Calculated properties

HgInPSe (R3m, No. 160) by r2SCAN => computed Eg 0.23 eV
FePtNi10 (C2/m, No. 12), -1.6% uniaxial strain along [010] by HSE06 => computed Eg 0.00 eV
AuAlSe2 (I-42d, No. 122) by evGW0@r²SCAN => computed Eg 1.20 eV
AgCuGa2Se4 (I-42m, No. 121), on the lattice of AgCuAl2Se4 by HISS+SOC => computed Eg 1.26 eV
TiOsTe (F-43m, No. 216) by r²SCAN+rVV10 => computed Eg 0.91 eV
CaOsRuO6 (P312) by r2SCAN (remark: doubtful) => computed Eg 0.43 eV
ZrPtS2Se2 (P-3m1, No. 164) by HSE06+D3(BJ) => computed Eg 0.33 eV
LaCuP (I41md), on the lattice of LaRhP by HSE12s => computed Eg 0.00 eV
BaCuSn (P4/nmm, No. 129) by HISS+SOC => computed Eg 0.00 eV
ordered InAs0.5Sb0.5 (Pmm2, No. 25) by PBEsol => computed Eg 0.00 eV; vs experiment: InAs0.5Sb0.5 (alloy, zinc blende, F-43m): band gap = 0.11 eV (film, 5 K, magneto-infrared transmission)
GeSi3 (I-42d), +3% uniaxial strain along [100], other dimensions held by mBJ => computed Eg 1.09 eV
PtMn (Pm-3m), on the lattice of NiMn by HSE06 => computed Eg 0.00 eV; vs experiment: unstrained PtMn (P4/mmm): band gap = 0 eV (metallic, no gap)
In3GaSe3S (Cm) by HSE06+D3(BJ) => computed Eg 1.35 eV
TaAgAl2 (P4/mmm, No. 123) by OFR2 => computed Eg 0.00 eV
cubic perovskite strontium hafnium oxide, at 10 GPa by BLYP => computed Eg 3.87 eV; vs experiment: SrHfO3 (cubic perovskite, Pm-3m) at ambient pressure: band gap = 6.1 eV
Al4PAsSb2 (I-4) by HSE06 => computed Eg 1.78 eV
VPd7 (I4/mmm), -1% uniaxial strain along [110] by rVV10 => computed Eg 0.00 eV
Sc2CF2 (R-3m, No. 166) by HSE06+D3 => computed Eg 1.91 eV
RuPt (I41/amd) by PBEsol+DMFT => computed Eg 0.00 eV
Ba4SiGeS4Se4 (Pm, No. 6), +0.75% uniaxial strain along [010] by AM05 => computed Eg 2.19 eV
Al2SbBi (I-42d, No. 122) by revPBE0 => computed Eg 1.80 eV
BaMgAlSn2 (I-4m2, No. 119), +0.75% shear strain between [001] and [100] by LDA => computed Eg 0.00 eV
ScGaAlN3 (P3m1), -1% uniaxial strain along [1-100] by WC => computed Eg 1.24 eV
NO2 (P-1), at 4 GPa by sX-LDA => computed Eg 3.81 eV